{"compound": "Ga2Cu3Pd4", "system": "slab cut parallel to the (10-10) plane, thickness ≈ 7 Å, indices referred to the ordered cell", "method": "HSE06", "work function [eV]": 4.38}
{"compound": "La5Si2Te", "space_group": "Fmmm", "system": "neutral V_{La} (3-fold site), 32-atom supercell", "method": "PBEsol+D3(BJ)", "density of states within about 0.4 eV of the Fermi level [states/eV per atom]": 1.046}
{"compound": "NiCs2Cl5", "space_group": "I4mm", "method": "PBEsol+DMFT", "largest lasting moment of a d shell in the paramagnet [μB]": 1.038, "largest instantaneous moment of a d shell [μB]": 1.387}
{"compound": "Pd5Ir", "space_group": "P-6m2", "system": "(11-20) slab, film thickness 6.8 Å", "method": "LDA", "work function [eV]": 5.13}
{"compound": "In2Sb2Se3Te3", "space_group": "P1", "system": "2D form, 2 monolayers", "method": "HSE06+D3(BJ)", "remark": "doubtful", "work function [eV]": 5.52}
{"compound": "wurtzite-derived Zn2PN3", "system": "Hg_{Zn}, 25% Hg doping", "method": "HSE06", "calculated widest gap near the Fermi level [eV]": 2.687, "calculated gap between filled and empty levels [eV]": 2.687, "expt.": "undoped Zn2PN3 (Cmc21): band gap 3.8 eV (powder, 295 K, diffuse reflectance)"}
{"compound": "rock-salt InSe", "method": "r²SCAN+SOC", "density of states within about 0.2 eV of the Fermi level [states/eV per atom]": 0.487, "mean Fermi velocity [10⁵ m/s]": 8.412}
{"compound": "La6Ge3I5", "space_group": "P-1", "system": "neutral V_{La} (next to 4 Ge and 2 I), 28-atom supercell, referenced to the pure elements", "method": "r²SCAN+SOC", "remark": "doubtful: it includes the strain energy of another functional's geometry", "defect formation energy [eV]": 4.68}